Calculated properties

Crystal, Space group, Case, lab value, Theory, Remark, Result
CoPd2Si6, I4/mmm, with the lattice vectors of CoNi2Si6, -, DFT-LDA, -, DOS near EF (about ±0.2 eV) 0.112 states/eV per atom
Ga3AsSb2, P3m1, uniaxially strained by +3.6% along [1-100], -, r2SCAN meta-GGA, -, DOS near EF (about ±0.2 eV) 0.024 states/eV per atom
CuTiSn, P6_3mc, -, -, RPBE, doubtful, DOS near EF (about ±0.2 eV) 0.538 states/eV per atom
ThRu3Si2, P6/mmm, -, -, AM05, -, DOS near EF (about ±0.2 eV) 0.620 states/eV per atom
YbGeP2, P3m1, -, -, DFT-LDA, -, DOS near EF (about ±0.2 eV) 1.136 states/eV per atom; mean Fermi velocity ⟨vF⟩ 1.421 10⁵ m/s
CaCuP, P6_3/mmc, ε_biax = +1.5% in the (0001) plane, -, DFT (PBE), -, DOS near EF (about ±0.2 eV) 0.048 states/eV per atom
PdCoOS, R3m, "(11-20) biaxial strain, ε∥ = +2%, ε⊥ = 0", -, DFT (PBEsol), doubtful, DOS near EF (about ±0.2 eV) 0.461 states/eV per atom
B2 RhAl, Pm-3m, -, -, r2SCAN meta-GGA, -, DOS near EF (about ±0.2 eV) 0.236 states/eV per atom; mean Fermi velocity ⟨vF⟩ 5.618 10⁵ m/s; shear modulus (VRH average) 106.6 GPa; E_Hill 274.7 GPa; c11 332.0 GPa; c12 159.0 GPa
TaMoS2Se2, P-6m2, ε_biax = -1.2% in the (0001) plane, -, PBE+D3(BJ), -, DOS near EF (about ±0.2 eV) 0.448 states/eV per atom; E_strain 4.323 meV atom⁻¹; mean in-plane stress (negative in compression) -3.007 GPa
Mg2CdWTe6, Imm2, -, -, DFT-LDA, doubtful, DOS near EF (about ±0.2 eV) 0.224 states/eV per atom
Ag2MnGeTe4, I-42m, -, -, DFT (PBEsol), not the ground state, DOS near EF (about ±0.2 eV) 0.370 states/eV per atom; electron spin polarization in an energy window around EF 25.53 %; largest on-site spin moment 3.947 Bohr magnetons
ordered Ta0.5Nb0.5As0.25P0.75, Pmm2, uniaxially strained by +2.4% along [100], -, LDA (VWN), "doubtful: the k-mesh, or the interpolation on it, may be too coarse", DOS near EF (about ±0.2 eV) 0.124 states/eV per atom
Pb2ZrRuO6, P4/mmm, -, -, DFT-LDA, -, DOS near EF (about ±0.2 eV) 0.414 states/eV per atom; electron spin polarization in an energy window around EF -3.59 %; largest on-site spin moment 0.884 Bohr magnetons
MnGa2Al, Fm-3m, -, -, DFT (PBE), not the ground state, DOS near EF (about ±0.2 eV) 0.575 states/eV per atom; mean Fermi velocity ⟨vF⟩ 6.291 10⁵ m/s; electron spin polarization in an energy window around EF -40.99 %; largest on-site spin moment 3.577 Bohr magnetons
NbC, Fm-3m, with the lattice vectors of HfC, -, r2SCAN meta-GGA, -, DOS near EF (about ±0.2 eV) 0.404 states/eV per atom; mean Fermi velocity ⟨vF⟩ 7.604 10⁵ m/s
TiAgAl2, P4/mmm, -, -, DFT (PBE), -, DOS near EF (about ±0.2 eV) 0.496 states/eV per atom; mean Fermi velocity ⟨vF⟩ 4.473 10⁵ m/s; shear modulus (VRH average) 59.03 GPa; E_Hill 149.9 GPa; c11 174.8 GPa; c12 71.25 GPa
Al, Im-3m, -, -, r2SCAN meta-GGA, -, DOS near EF (about ±0.2 eV) 0.384 states/eV per atom; mean Fermi velocity ⟨vF⟩ 16.79 10⁵ m/s
alpha-Co, P6_3/mmc, -, "ordered moment 1.71 μB (powder, for Co)", DFT (PBE), -, DOS near EF (about ±0.2 eV) 0.878 states/eV per atom; mean Fermi velocity ⟨vF⟩ 3.653 10⁵ m/s; electron spin polarization in an energy window around EF -64.88 %; largest on-site spin moment 1.677 Bohr magnetons
WTe2, -, nanosheet, -, WC, -, DOS near EF (about ±0.2 eV) 0.163 states/eV per atom
PVO4, Cmmm, -, "PVO4 (Cmcm): ordered moment 0.8 μB (for V, 2 K, neutron powder diffraction)", r2SCAN meta-GGA, not the ground state, DOS near EF (about ±0.2 eV) 0.180 states/eV per atom; electron spin polarization in an energy window around EF 84.66 %; largest on-site spin moment 1.466 Bohr magnetons
PtS, -, nanosheet, -, r2SCAN meta-GGA, -, DOS near EF (about ±0.2 eV) 0.510 states/eV per atom
HfVSiGe, Pmm2, -, -, DFT (PBEsol), -, DOS near EF (about ±0.2 eV) 0.691 states/eV per atom
TaV2CN2, Amm2, -, -, r2SCAN+rVV10, -, DOS near EF (about ±0.2 eV) 0.585 states/eV per atom
Heusler MnFe2Si, -, -, -, DFT (PBEsol), -, DOS near EF (about ±0.2 eV) 1.003 states/eV per atom; mean Fermi velocity ⟨vF⟩ 1.307 10⁵ m/s; electron spin polarization in an energy window around EF 98.06 %; largest on-site spin moment 2.430 Bohr magnetons